Computed values

Q: What does r²SCAN+rVV10 give for Cu(Mn) in Zr2VMnGe2 (P-4m2) (1/4 substitution) (remark: doubtful)?
A: The electronic DOS in a window of about ±0.4 eV centered on the Fermi energy is 0.529 states/eV per atom, the spin polarization near EF is -9.79 %, the net spin magnetization integrated over the cell is 1.367 μ_B and the largest on-site spin moment is 3.325 μ_B.

Task: estimate the r2SCAN result for HfTaSnS6 (P3m1).
Answer: electronic DOS in a window of about ±0.4 eV centered on the Fermi energy 0.230 states/eV per atom

Task: estimate the PBEsol result for the (110) surface of Sb6S2Te7 (C2/m) (8.2 Å film).
Answer: E_surf 0.31 J m⁻²

Q: What does HSE06 give for the Cd4SnS4Se (11-20) surface (R3m) (5.8 Å thick layer) (remark: doubtful: the cell's symmetry or starting geometry may have kept it from a lower structure)?
A: The theoretical VBM–CBM gap is 0.25 eV.

Q: What does r2SCAN give for HfNbZr2Ti4As4 (Amm2)?
A: The speed of sound (shear waves, polycrystal) is 3.001 km s⁻¹ and the Debye temperature (elastic) is 386.7 K.

Q: What does PBEsol give for Hf2TaMoSi2 (Pmc21)?
A: The electronic DOS in a window of about ±0.4 eV centered on the Fermi energy is 0.303 states/eV per atom, the modulus of rigidity (Hill average) is 116.6 GPa, the E_VRH is 290.7 GPa, the Voigt-Reuss-Hill Poisson ratio ν_VRH is 0.246, the polycrystalline longitudinal elastic wave velocity vl is 5.498 km s⁻¹ and the speed of sound (shear waves, polycrystal) is 3.190 km s⁻¹.

Task: estimate the PBEsol result for TaRu3Si2 (P4/mmm).
Answer: volume per atom 13.3 A^3/atom

Task: estimate the rVV10 result for v(Pt)^{0} (site 2 of 2) in VPt3Te8 (P-3m1) (simulation box of 36 atoms).
Answer: average outward breathing displacement of the defect's nearest neighbours 0.002 Å and largest displacement of a host atom 0.111 Å

Experiment gives Cd0.2Zn0.8S (alloy, F-43m) a band gap of 3.25 eV (film, 190 nm, optical absorption).
Q: What does DD-RSH-CAM give for ordered Cd0.2Zn0.8S (Cm)?
A: The theoretical maximum gap around the Fermi energy is 3.574 eV and the theoretical energy gap between occupied and unoccupied states is 3.574 eV.

Q: What does r²SCAN+rVV10 give for FeAs2O (Pmc21)?
A: The theoretical maximum gap around the Fermi energy is 0.491 eV and the theoretical energy gap between occupied and unoccupied states is 0.491 eV.

Task: estimate the MACE-MPA-0 (machine-learned potential) result for the Hf10Ga6N (11-20) surface (P-31m) (7.9 Å thick layer).
Answer: E_surf 1.80 J m⁻²

Task: estimate the r²SCAN-L result for Sn(As) (next to 4 In) in In6GaP4As3 (Cm) (1/9 substitution) (remark: doubtful: it includes the strain energy of another functional's geometry).
Answer: substitutional energy 1.67 eV